Calculations on tetragonal RuNiCu (P4mm) (on the lattice of CoNiCu) with PBEsol+SOC yield a density of states within about 0.2 eV of the Fermi level of 1.086 states/eV per atom.

With DFT (r2SCAN), we obtain for tetragonal GaAsO4 (I4_1/amd) a volume of 10.3 Å³/atom. In experiments on GaAsO4 (P3121), the volume is 13.61 Å³/atom (173 K, diffraction).

Calculations on trigonal Li2SiF6 (P-31m) with DFT (r2SCAN) yield a density of 3.196 g/cm³, a mean distance to the nearest neighbour of 1.770 Å, a lattice constant a of 4.698 Å, a lattice constant c of 4.239 Å and a mean distance from the Si site to its 6 nearest neighbours of 1.699 Å. Experiment gives Li2SiF6 (hexagonal, P321) a density of 2.8 g/cm³.

Calculations on MnFeSi8 (Cmmm) with HSE12s (remark: doubtful: the cell isn't fully relaxed) yield a net magnetic moment of 0.26 μB/atom.

With BEEF-vdW, we obtain for tetragonal Ba4Zn3AgGe4 (I-42m) a formation energy of -0.45 eV/atom.

With mBEEF, we obtain for alpha-Sr2VO4 (+2.4% biaxial strain in the (100) plane, other dimensions held) a density of states within about 0.2 eV of the Fermi level of 0.305 states/eV per atom, a spin polarisation near the Fermi level of 99.92 % and a largest spin moment on one atom of 1.064 μB.

With DFT-PBEsol, we obtain for tetragonal Ir5ZnAl4 (P4/mmm) a density of states within about 0.2 eV of the Fermi level of 0.124 states/eV per atom, a shear modulus (Hill average) of 130.2 GPa, a Young's modulus (Hill average) of 331.8 GPa, an elastic constant C11 of 405.0 GPa, an elastic constant C12 of 168.8 GPa and an elastic constant C13 of 165.5 GPa.

With HSEsol, we obtain for orthorhombic TiMo2B4 (Immm) a density of states within about 0.2 eV of the Fermi level of 0.274 states/eV per atom.

With DFT-PBEsol, we obtain for monoclinic MnSnNi10 (C2/m) a bulk modulus of 204 GPa.

With mBEEF, we obtain for 2H-NbSe2 (+4.5% biaxial strain in the (0001) plane) a computed band gap of 0.00 eV. Experiment gives unstrained NbSe2 (P63/mmc) a band gap of 0 eV (a metal, no gap).

With BLYP, we obtain for tetragonal TiVCo2Bi2 (P-4m2) a net magnetic moment of 0.17 μB/atom.

Calculations on Mg3Ca (I4/mmm) with vdW-DF-cx yield a volume of 26.8 Å³/atom.

With SCAN, we obtain for monoclinic CsKC8N6 (Cm) (remark: doubtful: it includes the strain energy of another functional's geometry) an energy of mixing from KC4N3 and CsC4N3 in the P-1 structure of 2.703 meV/atom.

With N12, we obtain for tetragonal MgHf2Au3 (P4/mmm) (at 10 GPa) a computed band gap of 0.00 eV.

With DFT-PBEsol, we obtain for 33R-SiC (R3m) (-1% biaxial strain in the (11-20) plane) a lattice constant a of 3.059 Å, a lattice constant c of 82.26 Å, a density of 3.274 g/cm³, a mean distance to the nearest neighbour of 1.872 Å, a shortest distance from C to its first shell of neighbours of 1.871 Å and a longest distance from C to its first shell of neighbours of 1.880 Å. In the lab, unstrained SiC (33R, R3m) shows a = 3.08, c = 83.1 Å. In the lab, unstrained SiC (phase not stated) shows a density of 3200 kg/m³ (filament).

With DFT (r2SCAN), we obtain for 4H-ZnS (P6_3mc) (+1.2% uniaxial strain along [11-20]) a mean transverse strain of -0.351 %.

Calculations on β-Y2Si2O7 (C2/m) (+2% biaxial strain in the (001) plane, other dimensions held) with DFT (r2SCAN) (remark: without LO-TO splitting) yield a highest zone-center phonon frequency of 1041 cm-1.

Calculations on ZnGaAlS2O2 (C2) (+1% biaxial strain in the (001) plane) with DFT (r2SCAN) yield a lowest optical phonon at the zone centre (negative if imaginary) of 107.8 cm⁻¹.

Calculations on rhombohedral KBrCl2 (R-3m) with hybrid DFT (HSE06) yield a mean electron effective mass of 1.00 m_e.

Calculations on monoclinic BaSrPtO3 (C2/m) with r²SCAN+rVV10 yield a hole mass (harmonic mean over directions) of 1.637 m_e.

With DFT (LDA), we obtain for trigonal Hf3S3SeTe2 (P31m) (+2.25% shear strain between [11-20] and [0001]) (remark: doubtful: the gap is so narrow that the bands may be crossed or inverted) a computed band gap of 0.08 eV.

With SCAN+rVV10, we obtain for CaCd2ZnTe4 (R3m) a computed smallest direct gap of 1.063 eV.

With DFT-PBEsol, we obtain for tetragonal LaGe2Al2 (I4/mmm) a density of states within about 0.2 eV of the Fermi level of 0.454 states/eV per atom, a Drude plasma energy (mean over directions) of 5.481 eV, a Drude plasma energy (in the basal plane) of 4.300 eV, a Drude plasma energy (along c) of 7.289 eV, a resistivity times mean free path, ρλ (mean over directions) of 12.32 10⁻¹⁶ Ω m² and a resistivity times mean free path, ρλ (in the basal plane) of 18.86 10⁻¹⁶ Ω m².

With HSE12s, we obtain for Ag3Pt4Zn (I4/mmm) (on the lattice of Mg3Pt4Zn) a computed band gap of 0.00 eV.

Calculations on BeMgSn2As4 (I-42m) with hybrid DFT (HSE06) yield a computed band gap of 0.87 eV.

Calculations on monoclinic In5Al3Sb8 (Cm) with hybrid DFT (HSE06) yield a volume of 32.8 Å³/atom.

With GLLB-SC, we obtain for Cd2Zn2SeS3 (C2) a hole mass (harmonic mean over directions) of 0.360 m_e.

Calculations on tetragonal SrZn4 (I4/mmm) with SevenNet-l3i5 (machine-learned potential) yield a formation energy of -0.18 eV/atom.

Calculations on orthorhombic MgZr3 (Fmmm) with DFT (LDA) yield a density of states within about 0.4 eV of the Fermi level of 1.025 states/eV per atom.

With SCAN, we obtain for rhombohedral K2CdSnCl6 (R-3) a computed band gap of 2.69 eV.

Calculations on cubic NbMn4Mg (F-43m) with MS-B86bl yield a net magnetic moment of 0.49 μB/atom.

With PET-OMAD-S (machine-learned potential), we obtain for cassiterite (SnO2) (-4.5% uniaxial strain along [110]) a volume of 11.8 Å³/atom. In the lab, unstrained SnO2 (P42/mnm) shows a volume of 11.92 Å³/atom (diffraction).